Calculated properties

According to PBE, a (11-20)-oriented Al2InN3 surface (P3m1, trigonal) (6.5 Å thin film) has an ionisation energy of 5.3 eV. When the (110) surface of GaAs (F-43m) is measured, the ionisation energy is 5.5 eV (zinc blende, single crystal, (110) face, cleaved in UHV). At the PBE+D3(BJ) level, a (110)-oriented zinc blende gallium arsenide surface (18.3 Å thin film) shows an ionisation energy of 4.8 eV. At the HSE06@PBE level, a sheet of Sn2S3Se shows an ionisation energy of 6.7 eV. According to revTPSS, an ultrathin sheet of Ga3In3Se4Te2 (Cm, monoclinic) (number of layers: 2) (remark: doubtful) has an ionisation energy of 5.3 eV. When HgS (phase not stated) is measured, the ionisation energy is 5.9 eV (photoelectric threshold). At the PBE level, a (110)-oriented beta-mercury sulfide surface (F-43m, cubic) (8.3 Å thin film) shows an ionisation energy of 5.5 eV. At the PBE level, a (11-20)-oriented BeHg2Te5Zn2 surface (R3m, rhombohedral) (8.8 Å thin film) shows an ionisation energy of 5.2 eV. According to r2SCAN+D3(BJ), a sheet of MoSSe (Cm) (2 layers) (remark: doubtful) has an ionisation energy of 5.1 eV. At the HSE06@PBE level, a (110)-oriented vacancy-ordered double perovskite cesium hexachlorostannate surface (Fm-3m, cubic) (7.3 Å thin film) shows an ionisation energy of 8.2 eV. According to HSE06@PBE, a (001)-oriented lithium aluminate surface (P4_12_12, tetragonal) (6.3 Å thin film) has an ionisation energy of 7.7 eV. At the r²SCAN level, the (100) surface of CdBiS2Br (C2/m) (13.3 Å film) shows an ionisation energy of 5.4 eV. According to PBE, a (010)-oriented Mg2O3Zn surface (C2/m, monoclinic) (9.1 Å thin film) has an ionisation energy of 5.2 eV. At the WC level, a (001)-oriented ordered Hf0.5Zr0.5O2 surface (P2_1, monoclinic) (15.6 Å thin film) shows an ionisation energy of 4.3 eV. At the HSE06 level, a (100)-oriented ordered Hf0.5Ti0.5O2 surface (Pmn2_1, orthorhombic) (7.8 Å thin film) shows an ionisation energy of 8.4 eV. According to PBE+U, a sheet of Cr4O4BrCl3 (remark: doubtful) has an ionisation energy of 6.5 eV. In experiments on GeS (orthorhombic (GeS-type, Pnma)), the ionisation energy is 5.7 eV (photoemission). At the BLYP level, a (11-20)-oriented germanium monosulfide surface (R3m, rhombohedral) (22.6 Å thin film) shows an ionisation energy of 4.3 eV. According to PBE, the (11-20) surface of LaY4N5 (R-3m) (3.5 Å film) has an ionisation energy of 2.7 eV.